Simulation summary

Compound & Symmetry & Case & Theory & Volume [Å³/atom] & expt. \\
\hline
GeCrTe$_{3}$ & R-3 & (0001)-plane biaxial strain: +2% & PBE+D3(BJ) & 26.9 & unstrained GeCrTe3 (R-3): volume = 27.36 Å³/atom (270 K, diffraction) \\